Computed values

compound & space group & case & theory & remark & ionization potential [eV] & experiment \\
\hline
W2Te3S & - & sheet & DFT-LDA & - & 5.04 & - \\
Ga$_2$AlP$_2$As & P3m1, #156 & (11$\bar{2}$0) surface plane, film thickness 3.9 Å & PBE+D3 & - & 5.50 & - \\
alpha-SnO & - & nanosheet, 1 monolayer & revPBE+D3(BJ) & - & 5.33 & SnO (P4/nmm): ionisation energy 4.65 eV (film, p-type, measured in air, photoelectron spectroscopy in air) \\
HgZn$_5$Te$_6$ & Cm, #8 & (010) surface plane, film thickness 6.5 Å & r2SCAN meta-GGA & - & 5.39 & - \\
BiSbI$_6$ & P312, #149 & nanosheet, 1 monolayer & DFT-LDA & - & 6.45 & - \\
Al2GaNP2 & P3m1 & (11-20) surface, 7.3 Å film & PBE+D4 & - & 5.61 & - \\
Cs$_4$PdNiSb$_4$ & C2/m, #12 & (010) surface plane, film thickness 7.6 Å & DFT (PBEsol) & doubtful: the cells may differ in a second way, such as a distortion that only some of them made, so their differences needn't come from the stated change & 2.44 & - \\
In3GaAs4 & Cm & (010) surface, 8.5 Å film & DFT (PBEsol) & - & 4.94 & - \\
stishovite (SiO$_2$) & P4$_2$/mnm, #136 & (110) surface plane, film thickness 8.9 Å & PBE+D3 & - & 7.58 & SiO2 (amorphous): ionisation energy 9.4 eV \\
CdMnTe$_2$ & P3m1, #156 & (11$\bar{2}$0) surface plane, film thickness 6.8 Å & HSE06 hybrid DFT & not the ground state & 5.54 & - \\
MoO$_3$-II & P2$_1$/m, #11 & nanosheet, 2-layer stack & rev-vdW-DF2 & - & 8.68 & MoO3 (Pnma): ionisation energy 9.5 eV \\
ScAlN2 & P4/mmm & (110) surface, 19.3 Å film & DFT-LDA & - & 3.92 & - \\
SiGe & Pmma, #51 & (100) surface plane, H-terminated 3.9 Å slab & DFT (PBE) & - & 5.01 & - \\
MoSSe & P3m1, #156 & nanosheet, 5-layer stack & r²SCAN+rVV10 & doubtful & 3.90 & - \\
HfTiO4 & I41md & (110) surface, 4.7 Å film & HSE06 hybrid DFT & - & 8.94 & - \\
Pb$_2$SSe & P4/nmm, #129 & (100) surface plane, film thickness 4.3 Å & WC & - & 4.67 & - \\
MgSnO2 & P21/m & (010) surface, 7.0 Å film & DFT (PBE) & - & 4.58 & - \\
Hf$_3$S$_5$Se & R3, #146 & nanosheet, 2-layer stack & DFT-LDA & - & 6.38 & - \\
m-HfO$_2$ & - & (001) surface plane, film thickness 7.8 Å & HSEsol & doubtful: the cells may differ in a second way, such as a distortion that only some of them made, so their differences needn't come from the stated change & 8.40 & - \\
NaMgF$_3$ & Pnma, #62 & (001) surface plane, film thickness 8.0 Å & DFT (PBEsol) & - & 7.97 & - \\
GaSe & P-6m2 & sheet, 2 layers & PBE+D3(BJ) & - & 5.43 & GaSe (P-6m2): ionisation energy 5.4 eV (ultraviolet photoemission in ultrahigh vacuum) \\
PbCdSeTe & R3m & (11-20) surface, 6.5 Å film & DFT (PBE) & - & 4.96 & - \\
Mg$_3$P$_2$ & P$\bar{3}$m1, #164 & (11$\bar{2}$0) surface plane, film thickness 6.2 Å & DFT (PBEsol) & - & 4.66 & - \\
WMo$_2$S$_3$Se$_3$ & Cm, #8 & nanosheet, 1 monolayer & DFT-LDA & doubtful & 5.27 & - \\